We ran HISS on HfVPtS6 (Cm) and found that its highest spin magnetic moment among all atomic sites is 1.089 μ_B. When cubic Cs₂RbCoO₆ (Fm3̄m, cubic) is calculated with rev-vdW-DF2, the highest spin magnetic moment among all atomic sites is 1.502 μ_B. When tetragonal MgMnSe₂ (P4̄m2, tetragonal) is calculated with LMBJ, the highest spin magnetic moment among all atomic sites is 4.262 μ_B. We ran DFT (r2SCAN) on cubic CrMn₂Pd (Fm3̄m, cubic) (on the lattice of CrMn2Ni) (remark: doubtful) and found that its highest spin magnetic moment among all atomic sites is 3.757 μ_B. When tetragonal CrPt₅ (P4/mmm, tetragonal) (+1% biaxial strain in the (001) plane) is calculated with WC (remark: doubtful), the highest spin magnetic moment among all atomic sites is 0.545 μ_B and the E_MCA (positive: easy axis, negative: easy plane) is 0.025 meV/atom. We ran hybrid DFT (HSE06) on trigonal ZnIrF₆ (P3̄1c, trigonal) and found that its highest spin magnetic moment among all atomic sites is 0.630 μ_B. When vanadium dioxide(R) (+0.75% uniaxial strain along [110]) is calculated with hybrid DFT (HSE06), the highest spin magnetic moment among all atomic sites is 1.023 μ_B. We ran PBEsol+U on cubic MnZnSc₄Se₈ (F4̄3m, cubic) and found that its highest spin magnetic moment among all atomic sites is 4.537 μ_B. We ran DFT-PBEsol on monoclinic ZrTiMoO₆ (Cm, monoclinic) (on the lattice of HfZrMoO6) and found that its highest spin magnetic moment among all atomic sites is 1.474 μ_B. We ran DFT (r2SCAN) on trigonal KLaFeCl₆ (P312, trigonal) (on the lattice of KYFeCl6) and found that its highest spin magnetic moment among all atomic sites is 3.604 μ_B. We ran r²SCAN+rVV10 on trigonal V₂MoSe₂Te₄ (P3m1, trigonal) (on the lattice of Nb2MoSe2Te4) and found that its highest spin magnetic moment among all atomic sites is 1.195 μ_B. We ran mBJ on trigonal RbCrS₂O₈ (P3̄, trigonal) and found that its highest spin magnetic moment among all atomic sites is 2.734 μ_B. We ran DFT (r2SCAN) on tetragonal MnAl₂ (P4/mmm, tetragonal) (spins 120° spiral) (remark: doubtful) and found that its highest spin magnetic moment among all atomic sites is 2.067 μ_B and its energy relative to the ferromagnetically initialized state is 202.1 meV per Mn atom. When La3FeO6 (Cmc21) is calculated with DFT-PBEsol, the highest spin magnetic moment among all atomic sites is 3.740 μ_B and the median energy of optical transitions is 7.476 eV. When tetragonal ZnMn₄Se₂Te₃ (I4̄m2, tetragonal) is calculated with DFT (r2SCAN), the highest spin magnetic moment among all atomic sites is 4.484 μ_B. We ran DFT (LDA) on tetragonal RbCuMnTe₂ (I4̄m2, tetragonal) (+2.4% uniaxial strain along [001], other dimensions held) and found that its highest spin magnetic moment among all atomic sites is 4.013 μ_B. We ran hybrid DFT (HSE06) on orthorhombic FeZn₃O₄ (Amm2, orthorhombic) (spins up-up-down) and found that its highest spin magnetic moment among all atomic sites is 3.596 μ_B. When Cs4IrS4 (C2/m) is calculated with PBEsol+SOC (remark: not the ground state), the highest spin magnetic moment among all atomic sites is 1.215 μ_B and the maximum absolute m_orb over all atomic sites is 0.303 μ_B. When triclinic CuMnO₂ (P1̄, triclinic) is calculated with TPSSh, the highest spin magnetic moment among all atomic sites is 3.686 μ_B. Experimentally, it has an ordered moment of 3.03 μB (triclinic low-temperature crednerite (C-1 setting), for Mn, 4 K, neutron powder diffraction). We ran LAK on orthorhombic lanthanum ferrite (LaFeO₃) (Imma, orthorhombic) and found that its highest spin magnetic moment among all atomic sites is 4.197 μ_B. In experiments on LaFeO3 (Pnma), the ordered moment is 4.6 μB (for Fe). When cubic Cs₂KCrF₆ (Fm3̄m, cubic) is calculated with DD-r²SCANH, the highest spin magnetic moment among all atomic sites is 2.898 μ_B. We ran hybrid DFT (HSE06) on rhombohedral ScCr₂AlO₆ (R3, rhombohedral) (-0.8% uniaxial strain along [0001]) and found that its highest spin magnetic moment among all atomic sites is 2.613 μ_B. We ran hybrid DFT (HSE06) on tetragonal Tl₂MnSnTe₄ (I4̄2m, tetragonal) and found that its highest spin magnetic moment among all atomic sites is 4.481 μ_B. We ran PBEsol+SOC on Ba2UCoO6 (Fm-3m) and found that its highest spin magnetic moment among all atomic sites is 2.458 μ_B and its maximum absolute m_orb over all atomic sites is 0.261 μ_B. When monoclinic Li₆TiFe₅O₁₂ (C2, monoclinic) is calculated with PBE+U, the highest spin magnetic moment among all atomic sites is 4.270 μ_B. When orthorhombic FePd₃B₄ (Pmm2, orthorhombic) (spins parallel) is calculated with r²SCAN+SOC, the highest spin magnetic moment among all atomic sites is 1.945 μ_B and the maximum absolute m_orb over all atomic sites is 0.015 μ_B. We ran DFT (r2SCAN) on rhombohedral InGaCrAlO₆ (R3, rhombohedral) (spins up-up-down) and found that its highest spin magnetic moment among all atomic sites is 2.398 μ_B and its relative energy (ferromagnetic start = 0) is -0.519 meV per Cr atom. We ran hybrid DFT (HSE06) on tetragonal LaNi₂S₄ (I4₁/a, tetragonal) (spins alternating (001) planes) and found that its highest spin magnetic moment among all atomic sites is 1.087 μ_B. We ran r²SCAN+D3(BJ) on triclinic FeWCl₇ (P1, triclinic) and found that its highest spin magnetic moment among all atomic sites is 3.682 μ_B. When beta-manganese pyrovanadate (C2/m, monoclinic) (-2.4% biaxial strain in the (001) plane) is calculated with PBEsol+U, the highest spin magnetic moment among all atomic sites is 3.986 μ_B, the strain energy is 6.122 meV/atom and the mean in-plane stress σ_∥ (positive = tensile) is -3.295 GPa. As measured, unstrained Mn2V2O7 (alpha, triclinic, P-1) has an ordered moment of 5.19 μB (single crystal, for Mn, 4 K, single-crystal neutron diffraction refinement). We ran DFT-PBEsol on tetragonal Cs₂VF₂I₄ (I4/mmm, tetragonal) and found that its highest spin magnetic moment among all atomic sites is 0.960 μ_B. We ran hybrid DFT (HSE06) on tetragonal NaNiTl₂F₆ (I4/mmm, tetragonal) (on the lattice of NaPdTl2F6) and found that its highest spin magnetic moment among all atomic sites is 0.880 μ_B.